First-principles data

Crystal, Space group, Case, experiment, Theory, Result
Ag2GeTe2Se, Cmc2_1, -, -, DFT (PBEsol), bulk modulus 50 GPa
AgInTe2, I-42d, +1.5% uniaxial strain along [110], unstrained AgInTe2 (I-42d): volume 33.02 Å³/atom (diffraction), HSE06 hybrid DFT, volume 34 Å³/atom
Ti6CN5, P-3m1, -, -, HSE06 hybrid DFT, calculated band gap 0.0 eV
Mg2CdZn2O5, I-4m2, -, -, HSE06 hybrid DFT, elastic Debye temperature 415.5 K